Simulation summary

r²SCAN+D3(BJ) gives a 2D sheet of S1 Ta2 (P4/nmm, tetragonal) (1 layer) a cleavage energy of 0.95 J/m².

DFT (LDA) predicts that La1 Mg2 Si2 (I4/mmm, tetragonal) has a density of states within about 0.4 eV of the Fermi level of 0.448 states/eV per atom.

DFT-r2SCAN predicts that Ag2 Ba1 Ga2 Mg2(10-11) surface (R-3m, rhombohedral) (11.6 Å film) has a work function of 3.44 eV.

DFT-PBEsol predicts that Ag2 Co1 Cu3(10-10) surface (P-3m1, trigonal) (9.2 Å film) has a magnetic moment of 0.28 μB per atom.

DFT-r2SCAN predicts that Cu2 La2 P3 (P-1, triclinic) has a lattice constant a of 4.098 Å, a lattice constant b of 7.917 Å and a lattice constant c of 9.350 Å.

r²SCAN+D3(BJ)-ATM predicts that the (010) surface of AgInTiS3 (Cmcm) (15.1 Å film) (remark: doubtful: the k-mesh, or the interpolation on it, may be too coarse) has a surface energy of 0.57 J/m².

DFT-PBEsol gives a (0001)-oriented surface of NbGe2 (niobium digermanide) (P6_422, hexagonal) (9.0 Å film) a density of states within about 0.2 eV of the Fermi level of 0.851 states/eV per atom.

HISS predicts that Cl1 F2 Ge1 Rb1(010) surface (P2_1/m, monoclinic) (15.0 Å film) has a calculated band gap of 5.10 eV.

In experiments on Ba5 O15 Ta4 (P-3m1), the band gap is 3.98 eV (powder, UV-vis diffuse reflectance). DFT-HSE06 gives Ba5 O15 Ta4 (P-3m1, trigonal) a calculated band gap of 4.47 eV.

PET-OMAD-S (machine-learned potential) predicts that Cd2 Hg2 S1 Se7 Zn4 (Pm, monoclinic) has a bulk modulus of 57 GPa.

DFT-PBEsol predicts that the (100) surface of CaAuInGa (C2/m) (15.6 Å film) has a mean distance to the nearest neighbour of 2.785 Å, a distance between the film's outermost nuclei of 13.80 Å and a shortest distance between two atoms of 2.628 Å.

vdW-DF3-opt1 gives Ga2 In1 Te4(101) surface (I-42m, tetragonal) (10.9 Å film) an electron affinity of 4.84 eV.

DFT (LDA) predicts that Sc3 Se2 Si1 (C2/c, monoclinic) has a density of states within about 0.4 eV of the Fermi level of 0.340 states/eV per atom.

MACE-MPA-0 (machine-learned potential) gives Ni6 Pd1 (R-3m, rhombohedral) a shear modulus (Hill average) of 89.44 GPa, a Young's modulus (Hill average) of 234.5 GPa, an elastic constant C11 of 350.1 GPa, an elastic constant C12 of 152.7 GPa, an elastic constant C13 of 121.4 GPa and an elastic constant C33 of 366.8 GPa.

TM gives O6 Pt1 Sr1 Te1(11-20) surface (P312, trigonal) (10.5 Å film) (remark: doubtful: it includes the strain energy of another functional's geometry) a surface energy of 1.61 J/m².

DFT-PBEsol predicts that a neutral Mo-on-Rh antisite in Ir1 Mo2 Rh1 (Pmm2, orthorhombic) (32-atom cell, from the pure elements) has a formation energy of 1.48 eV.

DFT-HSE06 gives S1 Se2 Te2 Zn5(010) surface (Cm, monoclinic) (8.2 Å film) a mean distance to the nearest neighbour of 2.416 Å, a distance between the film's outermost nuclei of 6.869 Å and a shortest distance between two atoms of 2.285 Å.

DFT-r2SCAN gives neutral Xe in an interstitial position in La1 Ru1 (P6_3/mmc, hexagonal) (32-atom cell) a largest shift of a host atom of 1.138 Å.

DFT-r2SCAN gives the (11-20) surface of Ti6WO12 (R-3) (9.0 Å film) a magnetic moment of 0.21 μB per atom.

When Ag2S (P21/c) is measured, the electron affinity is 3.66 eV. DFT-r2SCAN gives the (001) surface of Ag2S (P212121) (10.6 Å film) an electron affinity of 5.13 eV.

r²SCAN+D4 gives trigonal BaSi2 (P-3m1) a density of states within about 0.4 eV of the Fermi level of 0.297 states/eV per atom.

DFT-PBEsol predicts that WNi12Zn3 (P4/mmm) has a bulk modulus of 214 GPa.

HSE03+SOC gives the (010) surface of TaNbMoP3 (Cm) (4.9 Å film) a density of states within about 0.2 eV of the Fermi level of 0.320 states/eV per atom.

PBEsol+DMFT gives Fe2Pd6Au (Fmmm) a largest lasting moment of a d shell in the paramagnet of 2.982 μB and a largest instantaneous moment of a d shell of 3.088 μB.